Computed values

CuGdOSe (space group P4/nmm), (100) surface plane, film 7.8 angstroms in thickness | HSE06 (remark: doubtful: it includes the strain energy of another functional's geometry) | surface energy: 0.9 J/m2
ordered In0.4Al0.6N (space group C2), Ga replacing Al (site 1 of 2), sublattice concentration 1/9 | LC-ωPBE | calculated widest gap near the Fermi level: 8.364 eV | calculated gap between filled and empty levels: 8.364 eV
strontium orthogermanate (space group P2_1/c), In replacing Sr (8-fold site), sublattice concentration 1/8 | PBEsol (remark: doubtful) | substitution energy: 5.2 eV
InAlBP3 (space group Cm) | PET-OMat-S (machine-learned potential) | bulk modulus: 89 GPa
fcc nickel | PBEsol | lattice constant a: 3.462 Å [lab value: a = 3.524 Å (face-centered cubic, 300 K)]
AlAuTi (space group P6_3/mmc) | r2SCAN | density of states within about 0.2 eV of the Fermi level: 0.863 states/eV per atom
Hf5Mn4Ru (space group P4/mmm), (110) surface, 6.7 Å film | r2SCAN | surface energy: 1.8 J/m2
Cu2CdHg3Ga2Se8 (space group C2) | PET-OMat-S (machine-learned potential) | transverse speed of sound in a polycrystal: 1.762 km/s | elastic Debye temperature: 197.5 K